Simulation summary

Q: What does DFT-PBEsol give for tetragonal Y$_{2}$SbO$_{2}$ [#139]?
A: The bulk elastic modulus is 79 GPa.

Q: What does rMS-RPBEl give for β-MgAgSb?
A: The heat of formation is -0.2 eV atom⁻¹.

Task: estimate the HSE06+D3 result for CO$_{2}$ phase I.
Answer: computed lowest direct band-gap energy E$_{dir}$ 8.572 eV

Measurements on BaMoO4 (I41/a) find a volume of 16.67 Å³/atom (298 K, diffraction).
Q: What does DFT (r2SCAN) give for scheelite-type BaMoO4 [I41/a]?
A: The volume is 17 Å^3/atom.

Task: estimate the rVV10 result for monoclinic CdPSeO$_{2}$ [#12].
Answer: volume 19 Å^3/atom

Q: What does PET-MAD-S 1.6 (machine-learned potential) give for tetragonal MgCuP [#129]?
A: The bulk elastic modulus is 94 GPa.

Task: estimate the r2SCAN+D3(BJ) result for trigonal TaRe$_{3}$S$_{4}$Se$_{4}$ [#156].
Answer: mean density of states in a window of roughly ±0.4 eV centred on E$_{F}$ 0.547 states/eV per atom, spin polarization near the Fermi level 33.60 % and maximum local spin moment 0.677 μB

Task: estimate the DFT (r2SCAN) result for tetragonal YScS$_{2}$ [#123].
Answer: isotropic aggregate V$_{P}$ 6.369 km s⁻¹, aggregate shear-wave velocity V$_{S}$ 3.512 km s⁻¹ and Debye temperature (elastic) 432.2 K

Experimentally, AgInSe2 (chalcopyrite, I-42d) has a thermal conductivity of 3 W/(m K) (300 K).
Task: estimate the DFT (r2SCAN) result for CuAu-ordered AgInSe$_{2}$ [#115] (remark: doubtful).
Answer: lattice thermal conductivity κ$_{L}$ along c at 300 K 1.058 W/(m K)

Q: What does DFT (r2SCAN) give for cubic FeMo$_{2}$Mn [#216] (remark: without LO-TO splitting)?
A: The highest-frequency Γ mode without LO–TO splitting is 249 cm⁻¹.

Q: What does r2SCAN+rVV10 give for tetragonal Y$_{3}$PtNi$_{2}$ [#123]?
A: The mean density of states in a window of roughly ±0.2 eV centred on E$_{F}$ is 0.602 states/eV per atom.

In experiments on Ca3SiO5 (phase not stated), the formation enthalpy is -3.31 eV/atom (298 K).
Q: What does DFT-PBEsol give for cubic Ca$_{3}$SiO$_{5}$ [#215] (remark: doubtful: two programs disagree under PBEsol)?
A: The heat of formation is -3.1 eV atom⁻¹.